{"compound": "MnCo3", "space_group": "#221", "method": "LDA", "net magnetic moment [μB/atom]": 0.38, "measured": "Co0.75Mn0.25 (alloy, Fm-3m): saturation moment per atom = 0.5 μB (magnetisation)"}
{"compound": "Ga5N2P2As", "space_group": "Imm2", "method": "MACE-MPA-0 (machine-learned potential)", "volume [Å³/atom]": 17.3}
{"compound": "Au2As", "space_group": "Fm-3m", "method": "PBEsol", "computed band gap [eV]": 0.00}
{"compound": "Mg3Cd2ZnTe6", "space_group": "#115", "method": "PET-OMat-S (machine-learned potential)", "lowest optical phonon at the zone centre (negative if imaginary) [cm⁻¹]": 27.78, "mean lattice thermal conductivity at 300 K [W/(m K)]": 4.749, "lattice thermal conductivity across the c axis at 300 K [W/(m K)]": 5.316, "lattice thermal conductivity along the c axis at 300 K [W/(m K)]": 3.615, "mean lattice thermal conductivity at 300 K with a single isotope of each element [W/(m K)]": 4.868}
{"compound": "Li3RhO4", "space_group": "#65", "system": "+2% (010) biaxial strain, out-of-plane dimension fixed", "method": "LDA", "largest spin moment on one atom [μB]": 0.919}
{"compound": "Ni3Cu", "space_group": "#166", "method": "LDA", "net magnetic moment [μB/atom]": 0.37}
{"compound": "Mo3RuCN", "space_group": "#5", "method": "LDA", "density of states within about 0.4 eV of the Fermi level [states/eV per atom]": 0.662}
{"compound": "hexagonal Fe3Sn", "system": "+3.6% shear, axes [11-20] and [0001]", "method": "HISS", "density of states within about 0.2 eV of the Fermi level [states/eV per atom]": 0.295, "spin polarisation near the Fermi level [%]": -24.75, "largest spin moment on one atom [μB]": 3.121, "energy relative to the unstrained cell [meV/atom]": -45.94, "shear stress [GPa]": 2.498, "measured": "unstrained Fe3Sn (P63/mmc): ordered moment = 2.2 μB (for Fe, saturation magnetisation)"}
{"compound": "manganese aluminum", "space_group": "#221", "system": "+2% (111) biaxial strain, out-of-plane dimension fixed", "method": "HSE06", "lowest optical phonon at the zone centre (negative if imaginary) [cm⁻¹]": 258.9}
{"compound": "MgCdSe2", "space_group": "P-4m2", "system": "-0.75% biaxial strain in the (100) plane", "method": "HISS", "computed band gap [eV]": 2.74}
{"compound": "In4GaP5", "space_group": "#160", "system": "keeping the In4GaAs5 lattice", "method": "HISS", "computed band gap [eV]": 1.06, "measured": "unstrained Ga0.2In0.8P (alloy, F-43m): band gap = 1.54 eV (single crystal, 300 K, direct, absorption)"}
{"compound": "Sr2CdPSb", "space_group": "#36", "method": "PBEsol", "formation energy [eV/atom]": -0.90}
{"compound": "HfRuRhGa", "space_group": "#216", "method": "MS0", "density of states within about 0.2 eV of the Fermi level [states/eV per atom]": 0.073}
{"compound": "RuCu3Ni2", "space_group": "#156", "method": "vdW-DF-cx", "net magnetic moment [μB/atom]": 0.18}
{"compound": "La2AlGa", "space_group": "#38", "method": "MACE-MPA-0 (machine-learned potential)", "remark": "doubtful: the cell is unstable against strain in DFT", "bulk modulus [GPa]": 37}
{"compound": "Ta5ZrC3", "space_group": "#156", "method": "r2SCAN", "volume [Å³/atom]": 14.3}